Computed values

Compound	Space group	Case	Theory	Result	measured
TiSiCSn	R3m	-	r2SCAN+rVV10	N(E) within ~0.2 eV of E_F 0.477 states/eV per atom; mean Fermi speed 2.932 10⁵ m/s; spin polarization near E_F 57.75 %; largest local spin magnetic moment μ_spin 0.371 μB	-
dolomite-type SrB₂SnO₆	-	-	HSE06@PBE	calculated minimum direct energy gap 5.856 eV	-
orthorhombic ordered Ba₀.₅Sr₀.₅TiO₃	#38	-	GGA-PBE	cell volume per atom 12.8 A^3/atom	-
Cu3Au-type MnPt₃	-	at 6 GPa	r²SCAN	magnetization M 1.15 μB per atom	MnPt3 (Pm-3m) at ambient pressure: saturation moment per atom 1.01 μB